- zircon-type LuPO4 (I41/amd), at 4 GPa: optB88-vdW volume per atom 11.3 Å³/atom [measured: LuPO4 (I41/amd) at ambient pressure: volume 11.40 Å³/atom (diffraction)]
- CaMnSi2O6 (R-3), -3% uniaxial strain along [11-20]: SevenNet-l3i5 (machine-learned potential) lowest zone-center optical phonon frequency (negative if imaginary) 111.5 cm⁻¹
- MnAlF5 (Immm), +1.6% biaxial strain in the (100) plane: CHGNet 0.3.0 (machine-learned potential) (remark: without LO-TO splitting) maximum zone-center phonon frequency (no LO-TO splitting) 611 cm⁻¹
- Ag3AuSe2 (R32), -2% uniaxial strain along [11-20]: PET-MAD-S 1.6 (machine-learned potential) (remark: without LO-TO splitting) maximum zone-center phonon frequency (no LO-TO splitting) 200 cm⁻¹
- ordered In0.2Ga0.8P (R3m), -1% uniaxial strain along [0001]: MACE-MPA-0 (machine-learned potential) volume per atom 21.9 Å³/atom
- VGe2W3 (P4/mmm): HSE06 N(E) within ~0.2 eV of E_F 0.408 states/eV per atom
- IrAl2 (Immm): r²SCAN-L N(E) within ~0.2 eV of E_F 0.183 states/eV per atom, ⟨v_F⟩ 7.767 10⁵ m/s
- Nb3CuAu2Zn6 (Cmmm), -1.2% uniaxial strain along [010]: vdW-DF2 N(E) within ~0.4 eV of E_F 0.462 states/eV per atom, E(ε) − E(0) 0.303 meV per atom, applied uniaxial stress (σ > 0 for tension) -0.545 GPa
- Sc3InO6 (P-3m1): evGW@r²SCAN calculated smallest valence-to-conduction band gap at the same k-point 4.997 eV
- HfSn2S3Se3 (P3m1): r²SCAN+D3(BJ) mass per unit volume 5.677 g cm⁻³, average nearest-neighbor distance 2.611 Å, length of lattice vector a 3.724 Å, c-axis lattice parameter 18.24 Å, Hf-site bond length averaged over the 6 nearest neighbours 2.612 Å
- In3Au4Sn (Im-3m): PBEsol N(E) within ~0.2 eV of E_F 0.385 states/eV per atom, C11 79.76 GPa, C12 90.37 GPa, C44 -8.76 GPa
- Pb3MgGeTe5 (R3m), on the lattice of Pb3MgSnTe5: r2SCAN lowest zone-center optical phonon frequency (negative if imaginary) -48.03 cm⁻¹
- TiIrRuGe (I-4m2), on the lattice of TiIrCoGe: r2SCAN N(E) within ~0.2 eV of E_F 0.389 states/eV per atom, ⟨v_F⟩ 6.067 10⁵ m/s
- Zr2N2O (I4/mmm): LDA (VWN) (remark: doubtful) hole effective mass m_h* harmonically averaged over directions 0.747 m_e
- LaCo2Sb2 (Fmmm): HSE06 (remark: doubtful: it relaxed to a cell whose proportions differ from the given one's by over 8%) magnetic moment per atom 0.77 μB/atom
- Cd3In2GaBi3S3 (Cm): MACE-MPA-0 (machine-learned potential) volume per atom 31.5 Å³/atom
- MoTiSiGe3 (C2): PET-MAD-S 1.6 (machine-learned potential) VRH shear modulus G 112.7 GPa, VRH Young's modulus 269.7 GPa, Poisson's ratio (Hill) 0.197, longitudinal acoustic velocity (polycrystalline average) 6.397 km s⁻¹, transverse sound velocity v_t of the polycrystalline aggregate 3.930 km s⁻¹, Debye temperature from elastic wave velocities 526.0 K
- Zr2V3Al (R-3m): SevenNet-0 (machine-learned potential) (remark: without LO-TO splitting) maximum zone-center phonon frequency (no LO-TO splitting) 297 cm⁻¹
- In2GaAlSb4 (Pmm2): r2SCAN volume per atom 32.1 Å³/atom
- Ca2CdO3 (P-3m1): PBEsol bulk modulus B 124 GPa
- Cd2Sn2BiAs3 (C2): PET-MAD-S 1.6 (machine-learned potential) lowest zone-center optical phonon frequency (negative if imaginary) 36.81 cm⁻¹
- MgAl2S4 (R-3m): LDA (remark: doubtful: it includes the strain energy of another functional's geometry) heat of formation -1.34 eV per atom
- V4SnN2O (P-6m2): PET-OMat-S (machine-learned potential) lowest zone-center optical phonon frequency (negative if imaginary) 89.85 cm⁻¹
- TiTaCo2Ge2 (P4mm): SevenNet-0 (machine-learned potential) (remark: doubtful: it relaxed to a cell whose proportions differ from the given one's by over 8%) heat of formation -0.53 eV per atom